DFT (r2SCAN) run on TaTiGe2Si2 (F222) finished: bulk modulus = 155 GPa
DFT (PBEsol) run on rock-salt sodium iodide, at 0.5 GPa finished: bulk modulus = 20 GPa [lab value: NaI (rocksalt, Fm-3m) at ambient pressure: bulk modulus 15.1 GPa (293 K)]
PET-OMAD-S (machine-learned potential) run on rock-salt silver(I) bromide (Fm-3m), at 6 GPa finished: bulk modulus = 79 GPa [lab value: AgBr (rock salt, Fm-3m) at ambient pressure: bulk modulus 40.6 GPa (298 K, adiabatic, ultrasonic pulse)]
DFT (PBEsol) run on hcp Mg (P63/mmc) finished: bulk modulus = 38 GPa [lab value: bulk modulus 34.6 GPa (hexagonal, single crystal, from elastic constants)]
DFT (PBEsol) run on Nowotny–Juza lithium zinc phosphide finished: bulk modulus = 70 GPa
PET-OMAD-S (machine-learned potential) run on Ti3RuOs2 (P-3m1) finished: bulk modulus = 224 GPa
MACE-MPA-0 (machine-learned potential) run on AlNbRu2 (P4/mmm) finished: bulk modulus = 262 GPa
DFT (PBEsol) run on AlB2-type scandium diboride, at 5 GPa finished: bulk modulus = 220 GPa [lab value: ScB2 (P6/mmm): bulk modulus 196 GPa (powder, high-pressure X-ray diffraction)]
Stillinger-Weber (force field) run on Zn2HgSSe2 (I-4m2) finished: bulk modulus = 69 GPa
DFT (PBEsol) run on AlB2-type vanadium diboride finished: bulk modulus = 300 GPa [lab value: bulk modulus 286 GPa]
DFT (PBEsol) run on rock-salt ScAs (Fm-3m), at 15 GPa finished: bulk modulus = 149 GPa
DFT (PBEsol) run on B2 ScRu (Pm-3m) finished: bulk modulus = 157 GPa
DFT (PBEsol) run on fluorite-type scandium(II) hydride finished: bulk modulus = 103 GPa [lab value: bulk modulus 114 GPa]
DFT (LDA) run on rock-salt calcium monotelluride (Fm-3m) finished: bulk modulus = 44 GPa [lab value: bulk modulus 42 GPa (NaCl type, mean cation polyhedral modulus, equals crystal's by symmetry)]
DFT (PBEsol) run on HfNbC2 (I4_1/amd) finished: bulk modulus = 286 GPa
DFT (PBEsol) run on T2-MgAl2C2 (P-3m1), -1% axial strain in the [11-20] direction finished: bulk modulus = 141 GPa